First-principles data

r2SCAN+rVV10 predicts that Cd4ZnSe5 [R3m] has a volume of 27.2 Å³ per atom.
DFT (PBEsol) gives cubic Ni2Ti [Fd-3m] a volume of 12.1 Å³ per atom.
r2SCAN meta-GGA gives Cu2MgSnSe4 [I-42m] a volume of 24.0 Å³ per atom.
r2SCAN meta-GGA predicts that hexagonal AsKZn [P-6m2] has a volume of 26.4 Å³ per atom. As measured, AsKZn (P63/mmc) has a volume of 26.43 Å³/atom (diffraction).
HSE06 hybrid DFT predicts that SmMoO4F [P21/c] has a volume of 14.8 Å³ per atom.
r2SCAN meta-GGA gives MgZn4S5 [P3m1] a volume of 20.2 Å³ per atom.
r2SCAN meta-GGA gives cubic GePtSc2 [Fm-3m] a volume of 18.4 Å³ per atom.
r2SCAN+rVV10 gives Ge5SbTe7 [Cm] a volume of 28.1 Å³ per atom.
r2SCAN meta-GGA gives tetragonal ordered ZnGe0.5Si0.5P2 [I-4] a volume of 19.4 Å³ per atom.
optB86b-vdW gives monoclinic Bi3InS6 [P2_1/m] a volume of 24.4 Å³ per atom.
r2SCAN meta-GGA predicts that tetragonal CoHf2N2 [I4/mmm] has a volume of 11.7 Å³ per atom.
r2SCAN+rVV10 predicts that tetragonal FSbSe2Sr [P4/nmm] has a volume of 23.9 Å³ per atom.
HSEsol gives NaCl-type BaTe a volume of 42.2 Å³ per atom. Experimentally, BaTe (Fm-3m) has a volume of 42.62 Å³/atom (diffraction).
r2SCAN meta-GGA predicts that monoclinic BaHg2Sn2 [C2/m] has a volume of 30.0 Å³ per atom.
r2SCAN+rVV10 predicts that monoclinic ErO3Rb3 [C2/m] has a volume of 23.0 Å³ per atom.
r2SCAN+rVV10 predicts that cubic NTa has a volume of 10.6 Å³ per atom. When NTa (P6/mmm) is measured, the volume is 11.28 Å³/atom (diffraction).
r2SCAN meta-GGA predicts that orthorhombic CaGe2O5 [Pbam] has a volume of 10.8 Å³ per atom. In the lab, CaGe2O5 (P1) shows a volume of 11.28 Å³/atom (diffraction).
HSE06 hybrid DFT predicts that ferroelectric LiNbO3 has a volume of 10.5 Å³ per atom. When LiNbO3 (R3c) is measured, the volume is 10.62 Å³/atom (300 K, diffraction).
r2SCAN+rVV10 gives wurtz-kesterite Cu2S4SiZn a volume of 17.7 Å³ per atom. When Cu2S4SiZn (Pmn21) is measured, the volume is 18.26 Å³/atom (296 K, diffraction).
r2SCAN+rVV10 predicts that rhombohedral Se4Sn3 [R-3m] has a volume of 26.4 Å³ per atom.
r2SCAN meta-GGA gives Ag2MgSiTe4 [I-42m] a volume of 31.3 Å³ per atom.
r2SCAN+rVV10 gives monoclinic In2MnNiO6 [P2_1/c] a volume of 10.2 Å³ per atom.
r2SCAN+rVV10 predicts that tetragonal AgAlTe4Zn2 [I-42m] has a volume of 29.2 Å³ per atom.
r2SCAN meta-GGA gives tetragonal Ga2GeS [I-42d] a volume of 22.1 Å³ per atom.
rev-vdW-DF2 gives ilmenite-type CaO3Sn a volume of 13.5 Å³ per atom. In the lab, CaO3Sn (R-3) shows a volume of 13.29 Å³/atom (diffraction).
r2SCAN meta-GGA gives rhombohedral C3NZr4 [R-3m] a volume of 12.8 Å³ per atom.
r2SCAN meta-GGA predicts that Gd2Mn2C3 [C2/m] has a volume of 13.6 Å³ per atom.
r2SCAN+U gives monoclinic O5VY2 [C2/c] a volume of 14.0 Å³ per atom.
r2SCAN meta-GGA predicts that tetragonal Ba3Ga2O6 [I4/mmm] has a volume of 15.4 Å³ per atom.
rev-vdW-DF2 predicts that tetragonal CSe4Y5 [I4/m] has a volume of 22.3 Å³ per atom.
r2SCAN+U predicts that orthorhombic Cr5O12 [Pbcn] has a volume of 11.9 Å³ per atom.
r2SCAN meta-GGA gives triclinic Ce11O20 [P-1] a volume of 14.7 Å³ per atom. When it is measured, the volume is 14.75 Å³/atom (diffraction).